A-type Y2O3 in P-3m1, -2% biaxial strain in the (10-10) plane by DFT (PBEsol) => average volume per atom 13 Å^3/atom; vs experiment: unstrained Y2O3 (Ia-3): volume = 14.91 Å³/atom (diffraction)
Y2Al3BN6 in P3m1 by DFT (PBE) (remark: doubtful) => electron effective mass m* 0.35 m₀
Cu₇Al in No. 166, -2.4% biaxial strain in the (11-20) plane by r²SCAN+rVV10 => calculated band gap 0.0 eV
In₂GaSb₃ in No. 119 by PET-OMAD-S (machine-learned potential) => formation energy from the elements -0.1 eV atom⁻¹
SrPbCuO₃ in No. 44, at 10 GPa by DFT-LDA => electronic DOS in a window of about ±0.2 eV centered on the Fermi energy 0.124 states/eV per atom
TiO2(B) in C2/m by LAK => directionally averaged hole effective mass (harmonic mean) 3.754 m₀; vs experiment: TiO2 (anatase, I41/amd): hole mass = 0.8 m_e
Sn₆S₅Se in No. 164 by DFT-LDA (remark: without LO-TO splitting) => highest-frequency Γ mode without LO–TO splitting 229 cm^-1
CV₂ in No. 164, +2.25% biaxial strain in the (0001) plane by GFN1-xTB (tight binding) => strain energy 10.28 meV atom⁻¹, average in-plane normal stress (+ tensile, − compressive) 5.825 GPa